zinc gallium selenide (I-4), on the lattice of ZnIn2Se4 / DFT (PBE) (remark: doubtful) / direction-averaged optical dielectric constant: 7.623 / static refractive index n(0) averaged over directions: 2.761
alpha-iron / SevenNet-l3i5 (machine-learned potential) / average volume per atom: 11 Å3/atom [lab value: volume = 11.64 Å³/atom (10 K, diffraction)]
PbZrO3 (Pm-3m), on the lattice of PbTiO3 / optB88-vdW / CBM effective mass: 0.26 m0
RbNaH2O2 (Pm) / DFT (PBEsol) / CBM effective mass: 0.49 m0